First-principles data

1. Pb2CGe in #115: PBEsol elastic stiffness c13 49.93 GPa, elastic stiffness c33 63.68 GPa, elastic stiffness c44 20.07 GPa, Poisson's ratio (Voigt–Reuss–Hill average) 0.393, polycrystalline longitudinal sound velocity 2.974 km s⁻¹, S-wave velocity of the polycrystalline material 1.248 km s⁻¹
2. Sn3Ge3Pb4 in Imm2: LAK V/N 36.7 A^3/atom
3. GaY5N6 in #187: PET-OMAD-S (machine-learned potential) (remark: without LO-TO splitting) top zone-centre optical mode 712 cm^-1
4. AlBN2 in #187: r²SCAN+rVV10 V/N 11.3 A^3/atom
5. AlInAg2Se4 in #39: PBE (remark: doubtful: it includes the strain energy of another functional's geometry) energy relative to the I-4 ordering 32.36 meV atom⁻¹
6. CaCsH3 in #221, (111) biaxial strain, ε = -1%: r²SCAN+D4 V/N 19.0 A^3/atom
7. VTe2, sheet: r2SCAN (remark: doubtful) D(E) averaged from about 0.2 eV below to about 0.2 eV above EF 0.605 states/eV per atom, spin polarization around the Fermi energy 74.56 %
8. TiHfPb2O6 in #225: LDA+U electron effective mass m* 0.26 mₑ
9. ZnMgO2 in #141, uniaxial [100] strain of -0.5%: HSE06@PBE calculated min. direct gap 4.770 eV [measured: ZnMgO2 (alloy, P63mc): band gap = 4.5 eV (film)]
10. MoTaN2 in #12, uniaxial [010] strain of -2.4%: PET-MAD-S 1.6 (machine-learned potential) E_strain 7.401 meV atom⁻¹, axial stress under uniaxial loading (tensile positive) -9.602 GPa
11. Pt2Pd2GeSi3 in #6: PET-OMat-S (machine-learned potential) bulk modulus B0 149 GPa
12. Ga3Pd2La in #191, (10-10) biaxial strain, ε = +1.2%: r2SCAN D(E) averaged from about 0.2 eV below to about 0.2 eV above EF 0.381 states/eV per atom, E_strain 3.456 meV atom⁻¹, average in-plane stress (tensile positive) 2.425 GPa
13. Ge2SSe, 2D form, lattice parameters set to Sn2SSe values: HSE06 EA 3.57 eV
14. Al2YLuO6 in #123: PBEsol hole effective mass (harmonic mean over directions) 0.725 mₑ
15. Bi2Sb2Se3Te3 in #8: rev-vdW-DF2 formation energy from the elements -0.22 eV/atom
16. wurtzite CdO in #186, (11-20) biaxial strain, ε = +2%: PBE lowest q = 0 optical phonon frequency ν_opt (minus sign if imaginary) 57.84 cm^-1